First-principles data

Calculations on Sr5CaAs4P2 (Amm2) with r2SCAN yield a volume of 29.4 Å³/atom.

Calculations on TiVRuSn (F-43m) with PBEsol+SOC yield a density of states within about 0.2 eV of the Fermi level of 0.301 states/eV per atom, a largest spin moment on one atom of 2.187 μB and a largest orbital moment on one atom, in size of 0.006 μB.

With r2SCAN, we obtain for the (100) surface plane of BaAgSeF (P4/nmm) (8.6 Å film) an electron affinity of 2.24 eV.

Calculations on Cs substituting for Fr (next to 3 Cl and 3 H) in Fr3HCl2 (P-3m1) (1 in 12) with LDA (remark: doubtful: it includes the strain energy of another functional's geometry) yield a substitution energy of -0.19 eV.

With AM05, we obtain for the (110) surface of MgSc2Zn (P4mm) (4.4 Å film) a density of states within about 0.2 eV of the Fermi level of 1.257 states/eV per atom.

With PBEsol, we obtain for In4Hf3O12 (P1) a formation energy of -2.58 eV/atom.

With r2SCAN, we obtain for BaAg2Sn2 (I4/mmm) a volume of 27.0 Å³/atom. Measurements on it find a volume of 26.26 Å³/atom (diffraction).

With PBEsol, we obtain for substitutional Si on the Bi site in MnBiSe2I (C2/m) (16.7% Si) (remark: not the ground state; doubtful) a calculated gap between filled and empty levels of 0.000 eV.

With HSE06+D3, we obtain for InGa5Se5S (Cm) a lattice constant a of 16.55 Å, a lattice constant b of 3.778 Å, a lattice constant c of 11.98 Å, a density of 4.862 g/cm³, a mean distance to the nearest neighbour of 2.438 Å and a β of the conventional cell of 125.7 °.

With rVV10, we obtain for Pb8Sn4S9BrSe2 (Cm) (close pair) a lattice constant a of 12.22 Å, a lattice constant b of 17.15 Å, a lattice constant c of 12.81 Å and a shortest distance between the two Br atoms of 4.215 Å.

With r²SCAN+rVV10, we obtain for substitutional Si on the As site in Sr5BiAs2 (Fmmm) (1 in 8) (remark: doubtful: it includes the strain energy of another functional's geometry) a substitution energy of 2.36 eV.

With HSE06, we obtain for Ba4SrCa2 (R-3m) a bulk modulus of 10 GPa.

Calculations on a film with its surfaces parallel to the (001) planes of TiGa2 (about 12 Å thick, with Ge for the outermost Ga) with PBEsol yield a calculated band gap of 0.00 eV.

With r2SCAN, we obtain for Ni3In (I4/mmm) (remark: doubtful: it includes the strain energy of another functional's geometry) a formation energy of -0.03 eV/atom. When Ni3In (P63/mmc) is measured, the formation enthalpy is -47.1 kJ/mol (at 298 K).

With HISS, we obtain for substitutional Ag on the Fe site (site 1 of 3) in MnFe6Co7 (P2/m) (16.7% Ag) a density of states within about 0.4 eV of the Fermi level of 0.279 states/eV per atom, a spin polarisation near the Fermi level of -23.59 %, a net spin moment of the cell of 31.7 μB and a largest spin moment on one atom of 3.868 μB.

Calculations on the (100) surface of GdCuO3 (Pnma) (6.2 Å film) with HSE06 yield a largest spin moment on one atom of 6.929 μB.